Relaxed structures from a DFT study of AlP (F-43m) with C on 6.25% of the Al sites (1.5×10²¹ cm⁻³); periodic array of neutral dopants, at the undoped r2SCAN lattice

They can include metastable forms, forms that only their symmetry keeps from distorting, and reference structures, such as a clean host or a free molecule. Many lattices were held, and may come from another functional.

A doped cell (Al15CP16, net moment 0.9 μB), relaxed in r2SCAN on the undoped crystal's lattice:
{"group": "I-43m", "cell": {"a": 10.957}, "sites": [["Al", "6b", 0, 0, 0.5], ["Al", "24g", 0.0025, 0.2442, 0.7558], ["C", "2a", 0, 0, 0], ["P", "8c", 0.1078, 0.1078, 0.1078], ["P", "24g", 0.1235, 0.3721, 0.3721]]}
